Computed values

According to PET-OMAD-S (machine-learned potential), Ta2WAu in Ama2 has a mean atomic volume of 16.8 Å^3/atom.
According to PET-OMat-S (machine-learned potential), Sn in Cmcm has a mean atomic volume of 40.0 Å^3/atom. Experiment gives Sn (I41/amd) a volume of 27.06 Å³/atom (298 K, diffraction).
At the PBEsol level, CaAuMgZnGa in C2 shows a mean atomic volume of 20.1 Å^3/atom.
At the PBEsol level, ScTa2Ru in Immm shows a mean atomic volume of 17.0 Å^3/atom.
At the MACE-MPA-0 (machine-learned potential) level, BaPtIn3 in P4/nmm shows a mean atomic volume of 27.7 Å^3/atom.
According to PBEsol, TiCo5 in Cmmm has a mean atomic volume of 10.9 Å^3/atom.
At the PBEsol level, AlIn3O4 in Amm2 shows a mean atomic volume of 16.7 Å^3/atom.
At the PBEsol level, Sc6Ir5Pt in Cmmm shows a mean atomic volume of 16.4 Å^3/atom.
According to BEEF-vdW, Ti2V3Ir in R-3m has a mean atomic volume of 15.1 Å^3/atom.
According to r2SCAN, Rb2TiF5 in Immm has a mean atomic volume of 18.7 Å^3/atom.
According to PET-MAD-S 1.6 (machine-learned potential), Pt4Pd5Zn in Pmmm has a mean atomic volume of 14.9 Å^3/atom.
At the PET-MAD-S 1.6 (machine-learned potential) level, Cd3Hg2S5 in Imm2 shows a mean atomic volume of 25.7 Å^3/atom.
At the r2SCAN level, Sc2Ni3Zn in P63/mmc shows a mean atomic volume of 14.1 Å^3/atom.
According to PBEsol, Mn10FeOs in P1 has a mean atomic volume of 10.6 Å^3/atom.
At the r2SCAN level, Li4IrO4 in I4/m (remark: not the ground state) shows a mean atomic volume of 10.4 Å^3/atom.
According to r2SCAN, PrCu2Sn2 in P4/nmm has a mean atomic volume of 21.3 Å^3/atom.
At the MACE-MPA-0 (machine-learned potential) level, Li5NBr2 in Immm shows a mean atomic volume of 17.3 Å^3/atom.
According to PBEsol, Cs3K2AgSb2 in R-3m has a mean atomic volume of 40.1 Å^3/atom.
According to PET-OMat-S (machine-learned potential), Pd6Ge2Sb in P-62m has a mean atomic volume of 16.2 Å^3/atom.
According to SevenNet-0+D3(BJ) (machine-learned potential), ThNI in P4/nmm has a mean atomic volume of 25.2 Å^3/atom.
According to HSE06, ZnGeP2 in C2 has a mean atomic volume of 20.1 Å^3/atom. When ZnGeP2 (I-42d) is measured, the volume is 20.05 Å³/atom (diffraction).
According to PBEsol, Hf6CrPb2 in P-62m has a mean atomic volume of 21.0 Å^3/atom.
At the PBEsol level, Ga2Al3As4Sb in Imm2 shows a mean atomic volume of 23.9 Å^3/atom.
According to r2SCAN, Ti3Ru in Immm has a mean atomic volume of 15.7 Å^3/atom.